Computed values

CdI$_{2}$ (cadmium iodide) (space group R$\bar{3}$m), 2D form, 2-layer stack; PBE+D3(BJ); CBM depth below vacuum: 3.94 eV
Pt-Au-Cu compound PtAu$_{2}$Cu$_{9}$ (space group P$\bar{3}$m1); PET-MAD-S 1.6 (machine-learned potential); atomic volume: 12.9 Å³ per atom
ZrO2 (space group P42/nmc), (100) surface, 7.2 Å film; PBE; CBM depth below vacuum: 2.56 eV; vs expt.: ZrO2 (phase not stated): electron affinity = 2.5 eV
3R-MoSe2 (space group R3m), sheet, 4 layers; HSE06@PBE (remark: doubtful); CBM depth below vacuum: 3.84 eV
B2 CoGa; LDA; electronic density of states near the Fermi level (within about 0.4 eV): 0.545 states/eV per atom
MgZnO2 (space group Pmc21), (010) surface, 16.8 Å film; HSE06@PBE; E$_{vac}$ − E$_{VBM}$: 6.51 eV
Co$_{2}$HfSi$_{2}$ (cobalt hafnium silicide) (space group I4/mmm), (100) surface, film thickness 7.4 Å; RPBE; electronic density of states near the Fermi level (within about 0.2 eV): 0.959 states/eV per atom
Ca1 Ga3 Ge3 H3 Sr2 (space group R3); revPBE+D3(BJ); electron effective mass m*: 0.26 m0
Al1 As4 Ga4 Sb1 (space group Cm); r2SCAN; density: 5.051 g/cm³; avg. NN distance r$_{NN}$: 2.472 Å; lattice parameter along the a axis: 21.18 Å; b: 4.079 Å; cell parameter along the c axis: 5.754 Å; interaxial angle β in the conventional cell: 105.8 degrees
Cd2 S2 Se1 Zn1(11$\bar{2}$0) surface (space group P3m1), film thickness 6.2 Å; PBE0@PBE; CBM depth below vacuum: 3.50 eV
Mg2Cd2Te3Se (space group C2); PBEsol; density: 4.769 g/cm³; avg. NN distance r$_{NN}$: 2.678 Å; lattice parameter along the a axis: 14.20 Å; b: 6.345 Å; cell parameter along the c axis: 6.348 Å; interaxial angle β in the conventional cell: 116.5 degrees
WC-type MoN (space group P$\bar{6}$m2); PBE; atomic volume: 10.2 Å³ per atom; vs expt.: MoN (P63mc): volume = 10.01 Å³/atom (diffraction)